Simulation summary

tetragonal strontium scandium antimonide (SrScSb) (I4/mmm, No. 139), neutral Sb monovacancy (V_Sb), 30-atom cell, chemical potentials of the pure elements | MS-PBEl (remark: doubtful: it includes the strain energy of another functional's geometry) | defect formation enthalpy ΔH_f: 3.9 eV
YInSe3 (P21/m), (010) surface, 8.3 Å film | GGA-PBEsol | electron affinity (EA): 4.4 eV
CaZr4Zn5 (P4/mmm), (101) surface, 6.6 Å film | HSE06 hybrid DFT | work function: 3.6 eV
monoclinic Mn2Zn5 intermetallic (C2/c, No. 15) | PET-OMat-S (machine-learned potential) (remark: not the ground state) | enthalpy of formation: 0.0 eV atom⁻¹
ScIn2AlN4 (P2/m), C substituting for N (next to 2 Al, 3 In and 1 Sc), 1 in 16 | MS0 (remark: doubtful: it includes the strain energy of another functional's geometry) | energy of substitution: 3.4 eV
monoclinic Al2 As2 Ga2 P1 Sb1 (Pm, No. 6) | GFN1-xTB (tight binding) | atomic volume: 23 Å³/atom
orthorhombic gallium aluminum arsenide (GaAl2As3) (Pmn21, No. 31), (100)-oriented surface, 6.0-Å-thick slab | HSE06 hybrid DFT | calculated E_gap: 0.9 eV
monoclinic F1 Na1 O4 S1 Zn1 (C2/c, No. 15), Se on the O site (Se_O) (site 2 of 2), site fraction 1/16 | SevenNet-l3i5 (machine-learned potential) | energy of substitution: 3.0 eV
BaAu2Al3 (C2/m), (110) surface, 12.5 Å film | PET-OMat-S (machine-learned potential) | E_surf: 0.8 J m-2
tetragonal Ga4 Ge1 Se2 Si1 (I-4, No. 82) | MACE-MPA-0 (machine-learned potential) | polycrystalline shear wave velocity: 2.079 km/s | Debye temperature from elastic constants: 240.1 K
triclinic Cu1 Mg2 O6 Te1 (P1, No. 1), neutral Mg monovacancy (V_Mg) (5-fold site), 30 atoms per supercell | HSE06 hybrid DFT | calculated energy separation between the highest filled and lowest empty states: 0.942 eV | total spin moment m_s of the cell: 3 μB | max. atomic spin moment m_s: 1.045 μB
tetragonal indium aluminum antimonide (In4AlSb5) (I-4m2, No. 119) | DFT-LDA (remark: doubtful: it includes the strain energy of another functional's geometry) | enthalpy of formation: -0.1 eV atom⁻¹
tetragonal calcium platinum silicide (CaPt4Si2) (P42/mnm, No. 136), Hf on the Ca site (Hf_Ca), site fraction 1/4 | SCAN | electronic density of states near the Fermi level (within about 0.4 eV): 0.408 states/eV per atom
tetragonal O5 P1 Ta1 (P4/nmm, No. 129) | optB88-vdW | atomic volume: 12 Å³/atom; vs experiment: O5 P1 Ta1 (P21/c): volume 14.08 Å³/atom (diffraction)
monoclinic rubidium potassium tin antimonide (RbK2SnSb3) (Cm, No. 8), (010)-oriented surface, 8.6-Å-thick slab | TASK | electron affinity (EA): 2.9 eV
Mn3AgN (P-4m2) | HSE06 hybrid DFT | electronic density of states near the Fermi level (within about 0.4 eV): 0.289 states/eV per atom | max. atomic spin moment m_s: 3.813 μB; vs experiment: Mn3AgN (Pm-3m): ordered moment 3.1 μB (for Mn)